According to DFT (r2SCAN), the ordered Mg<sub>0.75</sub>Zn<sub>0.25</sub>O (010) surface (Cm) (4.9-Å-thick slab) has a theoretical minimum vertical band gap of 3.025 eV.
According to DFT-PBEsol, the AgScSe<sub>2</sub> (10-10) surface (P-3m1) (6.7-Å-thick slab) has a theoretical minimum vertical band gap of 1.127 eV.
At the HSE03 level, a 2D form of AsSe<sub>2</sub> (C2) (1L nanosheet) shows a theoretical minimum vertical band gap of 2.616 eV.
At the HISS level, the (100) surface of Fr2TaOCl5 (I4mm) (7.1 Å film) shows a theoretical minimum vertical band gap of 4.986 eV.
According to DFT-PBEsol, the CdNaAs (001) surface (Pnma) (4.0-Å-thick slab) has a theoretical minimum vertical band gap of 0.660 eV.
According to HISS, ordered PbSe<sub>0.5</sub>Te<sub>0.5</sub> (C2/m) has a theoretical minimum vertical band gap of 1.109 eV. Experiment gives PbSe0.5Te0.5 (alloy, Fm-3m) a band gap of 0.3 eV (300 K, optical gap).
According to DFT (LDA), a 2D form of TlLiCl<sub>4</sub> (C2/m) (1L nanosheet) has a theoretical minimum vertical band gap of 2.435 eV.
At the HISS+SOC level, the SnCdSb<sub>2</sub> (110) surface (I-42d) (18.4-Å-thick slab) shows a theoretical minimum vertical band gap of 0.785 eV.
According to r2SCAN+rVV10, Tl<sub>2</sub>SeBr<sub>6</sub> (I4/m) has a theoretical minimum vertical band gap of 2.421 eV.
According to r2SCAN+D4, a 2D form of GaInSSe (Cm) (1L nanosheet) has a theoretical minimum vertical band gap of 2.727 eV.
According to hybrid DFT (HSE06), the AlGa<sub>2</sub>In<sub>2</sub>Sb<sub>5</sub> (100) surface (I-4m2) (8.9-Å-thick slab) has a theoretical minimum vertical band gap of 1.164 eV.
According to HSE12s, a (001) film of CsAuTe (about 14 Å thick) has a theoretical minimum vertical band gap of 1.849 eV.
According to DFT (r2SCAN), the (001) facet of InSeO₃F (P1̄) (13.1 Å thin film) has a theoretical minimum vertical band gap of 4.197 eV.
At the HSE06+D3 level, bismuth selenoiodide (P2<sub>1</sub>/m) shows a theoretical minimum vertical band gap of 2.200 eV and a harmonic mean of the directional hole effective masses of 1.425 m0. Experiment gives BiSeI (Pnma) a smallest direct gap of 1.39 eV (film, room-temperature photoluminescence peak).
According to HISS+SOC, the Sn<sub>4</sub>OF<sub>6</sub> (010) surface (P2<sub>1</sub>2<sub>1</sub>2<sub>1</sub>) (10.7-Å-thick slab) has a theoretical minimum vertical band gap of 4.750 eV.
At the hybrid DFT (HSE06) level, a 2D form of ordered Sn<sub>0.5</sub>Ge<sub>0.5</sub>Se (P2<sub>1</sub>/m) (2 ML) shows a theoretical minimum vertical band gap of 1.773 eV.